According to DFT (PBE), C15 TaCo2 has an average volume per atom of 12.7 Å³/atom. As measured, it has a volume of 12.59 Å³/atom (diffraction). According to r2SCAN+D3, monoclinic GaTe (C2/m) (remark: of the electrons alone, at long wavelengths) has a refractive index (RI) of 2.93 and an optical birefringence of 0.372. According to r2SCAN+rVV10, ZnWO4 (P2/c) (remark: the highest polar mode's) has a transverse optical phonon frequency at the Γ point of 864 cm-1. According to HSEsol, sillenite-type Bi12TiO20 has a theoretical band gap of 3.47 eV. In experiments on it, the band gap is 3.1 eV (sillenite, single crystal). According to hybrid DFT (HSE06), monoclinic SeCl4 (No. 15) (remark: it relaxed far from the starting structure) has a theoretical direct gap Eg^dir of 4.14 eV. At the r2SCANh level, chalcopyrite AgGaS2 shows a theoretical direct gap Eg^dir of 2.26 eV. In the lab, AgGaS2 (I-42d) shows a band gap of 2.7 eV (77 K, photoluminescence excitation). According to HSE06+D3, Reuss's bound, as under hydrostatic pressure, α-As2Te3 (No. 12) has a compression modulus of 38 GPa. As measured, it has a bulk modulus of 24 GPa (powder, high-pressure X-ray diffraction). According to DFT (r2SCAN), PbO-type FeTe has an E_f of -0.13 eV/atom. At the HSEsol level, monoclinic Sr2YTaO6 (No. 14) shows an E_f of -3.38 eV/atom. At the hybrid DFT (HSE06) level, DyAs (Fm-3m) (remark: 4f levels left out) shows a theoretical band gap of 0.00 eV. According to vdW-DF-cx, trigonal Cr2N (No. 162) has an average volume per atom of 9.4 Å³/atom. Experiment gives it a volume of 9.97 Å³/atom (diffraction). According to revPBE+D3, NaCl-type YbS (remark: the same as without the splitting, since it is a metal in revPBE+D3) has a highest zone-center phonon frequency with LO-TO splitting of 247 cm-1. Measurements on it find a zone-centre LO phonon of 272 cm⁻¹ (IR). At the r2SCAN+D3 level, monoclinic CePO4 (No. 14) shows a spin magnetic moment of Ce of 0.95 μ_B. According to vdW-DF-cx, rock-salt KBr (Fm-3m) has an average volume per atom of 36.0 Å³/atom. When it is measured, the volume is 35.94 Å³/atom (diffraction). At the HSE06+D3 level, schafarzikite (FeSb2O4) (remark: D3 may have made this false) shows a highest zone-center phonon frequency with LO-TO splitting of 764 cm-1. According to DFT (r2SCAN), zinc-blende ZnSe has a shear modulus (isotropic average) of 30.1 GPa, a polycrystalline Young's modulus E of 78.2 GPa, an isotropic Poisson's ratio of 0.300, a second-order elastic constant C11 of 90.1 GPa, a second-order elastic constant C12 of 52.7 GPa and a second-order elastic constant C13 of 52.7 GPa. In experiments on it, the shear modulus is 29 GPa (polycrystal, 298 K), the Young's modulus is 67 GPa (polycrystal, standard CVD), the Poisson's ratio is 0.28 (zinc blende), the C11 is 81 GPa (cubic, 293 K) and the C12 is 50.2 GPa (cubic, single crystal, 298 K).